Simulation summary

DFT (PBEsol) predicts that the (101) surface plane of La6Cu5Sb8 (I-4, No. 82) has an E_surf of 1.1 J/m^2. r2SCAN meta-GGA gives CaAlSiN3 (Cc, No. 9) a calculated density of 3.25 g/cc, an E_compound − E_competing phases of -17 meV atom⁻¹ and a crystal binding energy relative to isolated atoms of 5.64 eV per atom. In experiments on CaAlSiN3 (Cmc21), the density is 3.26 g/cm³ (Eu2+-activated phosphor). r2SCAN meta-GGA gives BaScO2F (P4/mmm) a shear modulus of 80 GPa and a Young's modulus of 199 GPa. r2SCAN meta-GGA predicts that BaSiC3 (P6/mmm, No. 191) has a calculated Eg of 0.0 eV. r2SCAN meta-GGA gives Au3Zn (I4/mmm, No. 139) an atomic volume of 17 A^3/atom. Experimentally, Au3Zn (Cmce) has a volume of 16.26 Å³/atom (diffraction). r2SCAN meta-GGA predicts that W8ReAl2Si6 (I4mm, No. 107) has an atomic volume of 14 A^3/atom. r2SCAN meta-GGA gives the (113) surface of Fe6CoGe (P4/mmm) an E_surf of 2.2 J/m^2. r2SCAN meta-GGA predicts that Hf3Pb2C2 (C2/m) has an atomic volume of 19 A^3/atom. r²SCAN+rVV10 predicts that the (001) surface plane of MoAs2S (P-1, No. 2) has an electron work function of 4.7 eV. r²SCAN+rVV10 gives the (101) surface plane of Na5TaWSe8 (P-4, No. 81) an E_surf of 0.3 J/m^2. r2SCAN meta-GGA predicts that Cs4SnSe4 (P-43m) has a calculated density of 4.18 g/cc, an E_compound − E_competing phases of 77 meV atom⁻¹ and a crystal binding energy relative to isolated atoms of 2.96 eV per atom. r2SCAN meta-GGA predicts that K4ZnO3 (P-1, No. 2) has a calculated density of 2.93 g/cc, an E_compound − E_competing phases of -7 meV atom⁻¹ and a crystal binding energy relative to isolated atoms of 3.06 eV per atom. HSE06 hybrid DFT gives BaIn2Se4 (Pnma, No. 62) a calculated smallest direct band-gap energy Eg,dir of 1.27 eV and a calculated band gap with SOC of 1.17 eV. In the lab, BaIn2Se4 (Fddd) shows a band gap of 2.62 eV (single crystal, 11 K, optical energy gap). HSE06 hybrid DFT gives CaScAl3O7 (P21/c, No. 14) an atomic volume of 14 A^3/atom. r2SCAN meta-GGA predicts that PrAl2Si2 (P-3m1) (elements: metals) has a lowest antisite pair formation energy of 1.41 eV. r2SCAN meta-GGA predicts that ZrNb2N4 (P63/mmc, No. 194) has a bulk modulus B0 of 295 GPa. r²SCAN+U+rVV10 predicts that the (301) surface of CaCu4O5 (Pmmn) (remark: may be polar) has an E_surf of 1.1 J/m^2. r2SCAN meta-GGA predicts that the (33-2) surface of Fe8Ga (C2/m) has an electron work function of 4.1 eV. r2SCAN meta-GGA predicts that Ti8Ru8Ir8Ga7Si (F-43m, No. 216) has a calculated Eg of 0.0 eV. r²SCAN+rVV10 predicts that TlReO4 (Pbcn) has an E_form of -1.6 eV per atom. r2SCAN meta-GGA gives Ti15Ga5Sn4 (Cmcm) an atomic volume of 18 A^3/atom. r2SCAN meta-GGA gives AsO (P3m1, No. 156) a bulk modulus B0 of 4 GPa. HSE06 hybrid DFT predicts that AgBi4ReO10 (P-1, No. 2) has an atomic volume of 15 A^3/atom. r²SCAN+rVV10 gives Cs2RbLi2Te2 (P4/nmm, No. 129) an E_form of -1.1 eV per atom. r2SCAN meta-GGA gives Lu4BiSb3 (Pm-3m) a shear modulus of 43 GPa and a Young's modulus of 107 GPa. r2SCAN meta-GGA predicts that a neutral N vacancy in Ta29AsN50 (Cm) (N-rich) has a defect formation energy of -0.8 eV. r²SCAN+rVV10 predicts that Ag3VTe4 (P-43m, No. 215) has an atomic volume of 32 A^3/atom. a learned potential, on slabs that it relaxed and DFT didn't gives MgPt2O4(OH)F (P63/m, No. 176) a ⟨γ⟩_Wulff (MLIP-relaxed slabs, not DFT-relaxed) of 0.67 J/m^2, a surface area share of the dominant form in the equilibrium morphology (slabs relaxed by ML potential, not DFT) of 75 %, a flatness of the Wulff construction from slabs optimized with a machine-learned interatomic potential and not with DFT of 1, an equilibrium morphology elongation (slabs optimised with an ML potential, not with DFT) of 2.42 and a sphericity of the equilibrium crystal shape from slabs relaxed with a machine-learning potential rather than DFT of 0.84. r2SCAN meta-GGA gives ordered Lu6Zr5Ge0.5Si0.5O21 (P1, No. 1) an atomic volume of 14 A^3/atom. r2SCAN meta-GGA predicts that BaIrSi3 (I4mm, No. 107) has an E_form of -0.6 eV per atom. r2SCAN meta-GGA gives the (123) surface plane of BaNd4Os5Si15 (I4, No. 79) an E_surf of 1.5 J/m^2. r²SCAN+D4 predicts that the (0001) surface plane of AlSiTe3 (P-31m, No. 162) has an E_surf of 0.1 J/m^2.